{"formula": "La2Cu2O5", "sg": "#15", "experiment": "La2Cu2O5 (Pbam): volume 12.44 Å³/atom (10 K, diffraction)", "xc": "r2SCAN", "volume [Å³ per atom]": 12.9}
{"formula": "MgTeSe (Se content 89.6%)", "sg": "#186", "case": "random alloy", "xc": "r2SCAN+rVV10", "volume [Å³ per atom]": 26.7}
{"formula": "Zr3NbS8", "sg": "#166", "xc": "r2SCAN+rVV10", "volume [Å³ per atom]": 22.4}
{"formula": "PtVTe5", "sg": "#63", "xc": "r2SCAN+rVV10", "volume [Å³ per atom]": 26.8}
{"formula": "V0.5Sc0.5B2", "sg": "P6/mmm", "case": "random alloy", "xc": "r2SCAN", "volume [Å³ per atom]": 8.8}
{"formula": "(Lu0.75In0.25)2Si2O7", "sg": "#12", "case": "random alloy", "xc": "r2SCAN", "volume [Å³ per atom]": 12.4}
{"formula": "LuNi0.5Mn0.5O3", "sg": "#62", "case": "random alloy", "xc": "r2SCAN+U", "volume [Å³ per atom]": 10.6}
{"formula": "ordered TiI0.5Br0.5Cl", "sg": "#31", "xc": "r2SCAN+U+rVV10", "volume [Å³ per atom]": 28.1}